DFT results

AlAgSe2 (P-4m2, #115), tin dopant on an aluminum site (Sn_Al), 1 in 8 / HSE06 / computed largest spacing between adjacent energy levels near the Fermi level: 0.652 eV / computed gap between the highest occupied and lowest unoccupied levels: 0.329 eV / total spin magnetic moment of the cell: 1 Bohr magnetons / maximum spin magnetic moment on a single atom: 0.172 Bohr magnetons; vs experiment: undoped AlAgSe2 (I-42d): band gap 2.55 eV
Cd2CaCs2S4 (C2/m, #12) / BEEF-vdW / computed largest spacing between adjacent energy levels near the Fermi level: 2.111 eV / computed gap between the highest occupied and lowest unoccupied levels: 2.111 eV
Li6NCl3 (P-3m1, #164), selenium dopant on a chlorine site (Se_Cl) (site 1 of 2), 1 in 12 / HSE06 (remark: doubtful) / computed largest spacing between adjacent energy levels near the Fermi level: 3.699 eV / total spin magnetic moment of the cell: 0.000 Bohr magnetons / maximum spin magnetic moment on a single atom: 0.000 Bohr magnetons
AsOF (Cc, #9), phosphorus dopant on an arsenic site (P_As), 1 in 12 / rVV10 / computed largest spacing between adjacent energy levels near the Fermi level: 3.574 eV / computed gap between the highest occupied and lowest unoccupied levels: 3.574 eV
K2SrThSe4 (P2/m), As substituting for Se (next to 3 K, 2 Sr and 1 Th), 1 in 16 / HSE06 (remark: doubtful) / computed largest spacing between adjacent energy levels near the Fermi level: 1.134 eV
Fe2Cs4O5 (C2/c, #15), zinc dopant on an iron site (Zn_Fe), 1 in 8 / r²SCAN+rVV10 (remark: not the ground state) / computed largest spacing between adjacent energy levels near the Fermi level: 0.609 eV / computed gap between the highest occupied and lowest unoccupied levels: 0.543 eV
perovskite VScO3, neutral vacant vanadium site (Va_V), 40-atom cell / LC-ωPBE / computed largest spacing between adjacent energy levels near the Fermi level: 7.312 eV / computed gap between the highest occupied and lowest unoccupied levels: 7.312 eV / total spin magnetic moment of the cell: 11 Bohr magnetons / maximum spin magnetic moment on a single atom: 1.647 Bohr magnetons
MnY2S4 (I4_1/amd, #141), indium dopant on an yttrium site (In_Y), 1 in 8 / HSE06 / computed largest spacing between adjacent energy levels near the Fermi level: 2.368 eV / computed gap between the highest occupied and lowest unoccupied levels: 2.368 eV / total spin magnetic moment of the cell: 20 Bohr magnetons / maximum spin magnetic moment on a single atom: 4.535 Bohr magnetons
ordered YSc1.5In0.5N3 (Pmm2, #25) / r²SCANh / computed largest spacing between adjacent energy levels near the Fermi level: 1.500 eV / computed gap between the highest occupied and lowest unoccupied levels: 1.500 eV
ordered In0.25Al0.75P0.5Sb0.5 (Cmm2, #35) / LDA / computed largest spacing between adjacent energy levels near the Fermi level: 0.467 eV / computed gap between the highest occupied and lowest unoccupied levels: 0.467 eV
PbNiSr3O6 (R-3c, #167), selenium dopant on an oxygen site (Se_O), 1 in 24 / HSE06 / computed largest spacing between adjacent energy levels near the Fermi level: 1.897 eV / computed gap between the highest occupied and lowest unoccupied levels: 1.897 eV / total spin magnetic moment of the cell: 8 Bohr magnetons / maximum spin magnetic moment on a single atom: 1.706 Bohr magnetons
KS (P-62m, #189), phosphorus dopant on a sulfur site (P_S) (site 1 of 2), 1 in 18 / rSCAN / computed largest spacing between adjacent energy levels near the Fermi level: 0.874 eV / computed gap between the highest occupied and lowest unoccupied levels: 0.000 eV
ZrHf2S4Se2, two-dimensional structure / HSE12 / computed largest spacing between adjacent energy levels near the Fermi level: 2.009 eV / computed gap between the highest occupied and lowest unoccupied levels: 2.009 eV
Ga3Al2NP4 (Cm) / DD-r²SCANH / computed largest spacing between adjacent energy levels near the Fermi level: 1.874 eV / computed gap between the highest occupied and lowest unoccupied levels: 1.874 eV
Bi12As4SbS23 (Cm, #8) / HSE06 / computed largest spacing between adjacent energy levels near the Fermi level: 0.656 eV / computed gap between the highest occupied and lowest unoccupied levels: 0.283 eV / maximum spin magnetic moment on a single atom: 0.290 Bohr magnetons
LiK2Sb (Cmcm, #63), neutral vacant antimony site (Va_Sb), 32-atom cell / RS-DDH (remark: doubtful) / computed largest spacing between adjacent energy levels near the Fermi level: 0.653 eV / computed gap between the highest occupied and lowest unoccupied levels: 0.653 eV